Calculated properties

When unstrained FePd3 (Pm-3m) is measured, the saturation moment per atom is 1.1 μB (magnetic induction). We ran HSE06 on L12 FePd₃ (ε_biax = +1.5% in the (110) plane) and found that its magnetic moment is 1.14 μB per atom.
When ReS₃TeV [P3m1] (lattice parameters set to MoReS₃Te values) is calculated with PBEsol+SOC, the magnetic moment is 0.06 μB per atom.
Measurements on Ni0.75Pd0.25 (alloy, Fm-3m) find a saturation moment per atom of 0.59 μB. We ran PBEsol on L12 Ni₃Pd and found that its magnetic moment is 0.59 μB per atom.
We ran PBEsol on D03 Fe₃Ga [Fm3̄m] (pressure: 6 GPa) and found that its magnetic moment is 1.46 μB per atom.